Calculated properties

| formula | symmetry | case | method | remark | result | experiment |
|---|---|---|---|---|---|---|
| low quartz (silicon dioxide) | - | -1% biaxial strain parallel to (0001) | GGA-PBE | without LO-TO splitting | highest Γ-point phonon frequency 1134 cm⁻¹ | unstrained SiO2 (P3221): highest zone-centre phonon 1157 cm⁻¹ (1.5 K, infrared reflectivity fit) |
| GeZr2TiO8 | C2/m, No. 12 | with the lattice vectors of HfZr2TiO8 | GGA-PBEsol | - | mean nearest-neighbor separation 2.002 angstrom; average of the 6 shortest interatomic distances from the Ge site 1.975 angstrom | - |